formula & space group & system & measured & functional & calculated bandgap energy [eV] \\
\hline
MgSnN$_{2}$ (11$\bar{2}$0) & R3m & 6.8-Å-thick slab & bulk MgSnN2 (alloy, Fm-3m): band gap = 2.3 eV & DFT-HSE06 & 1.36 \\
Co3Pd2 & I4/mmm & - & - & DFT-PBE & 0.00 \\
hexagonal LaCl3 & P63/m & - & optical gap = 6.53 eV (10 K, luminescence excitation spectrum) & DFT-HSE06 & 5.83 \\
GeSb$_{2}$Te$_{4}$ & R3m & two-dimensional crystal, 1L & - & DFT-HSE06 & 0.55 \\
PbSi$_{9}$ & R3m & - & - & DFT (LDA) & 0.00 \\
InSc2AlO6 & R3 & - & - & DFT (LDA) & 3.69 \\
PaC2 & I4/mmm & (001) surface, 12.2 Å film & - & DFT-r2SCAN & 0.00 \\
CuAl$_{3}$ (010) & C2/m & 8.3-Å-thick slab & - & DFT-PBE & 0.00 \\
YAl3N4 & R-3m & - & - & DFT-HSE06 & 1.34 \\
BiPO$_{4}$ & Cmcm & - & BiPO4 (P21/c): band gap = 3.87 eV (powder, diffuse reflectance) & DFT-PBEsol & 3.75 \\
Al5PAs4 & Imm2 & (100) surface, 6.0 Å film & - & DFT (LDA) & 0.23 \\
WGeSi (100) & P4/nmm & 9.8-Å-thick slab & - & DFT-PBE & 0.00 \\
NiNbO$_{4}$ & P2/c & - & - & DFT-HSE06 & 1.61 \\
Ta$_{2}$O$_{5}$ (010) & Pmmn & 19.7-Å-thick slab & bulk Ta2O5 (phase not stated): band gap = 3.9 eV & DFT-PBEsol & 0.96 \\
BaSrTiMnO$_{6}$ & Pmmm & - & - & DFT-PBE & 0.00 \\
ordered In$_{0.4}$Ga$_{0.6}$As$_{0.8}$Sb$_{0.2}$ & R3m & - & - & DFT-PBEsol & 0.00 \\
BN & F-43m & - & band gap = 6.1 eV (zinc blende, indirect) & PBE+D3(BJ) & 4.58 \\
RuIrSi4 & R-3m & (11-20) surface, 7.7 Å film & - & DFT-PBEsol & 0.00 \\
Sr2HfO4 & Pbam & (010) surface, 15.5 Å film & - & PBE0@PBE & 5.02 \\
high-temperature tetragonal NbPO$_{5}$ & - & - & - & DFT-PBE & 3.26 \\
NiAs$_{2}$ (001) & C2/c & 5.2-Å-thick slab & bulk NiAs2 (β, rammelsbergite, marcasite type, Pnnm): band gap = 0.05 eV (ceramic, approximate thermal gap from 400-500 K data, sintered sample, resistivity versus temperature) & DFT-PBE & 0.00 \\
Zn$_{2}$PI (11$\bar{2}$0) & P3m1 & 8.1-Å-thick slab & - & revPBE+D3 & 2.02 \\
Al$_{2}$S$_{3}$ & R$\bar{3}$c & - & Al2S3 (α, P61): band gap = 4.1 eV (300 K) & r²SCAN+rVV10 & 2.87 \\
Bi3SbTe6 & Pm & sheet, 2 layers & - & HSE06@PBE & 0.77 \\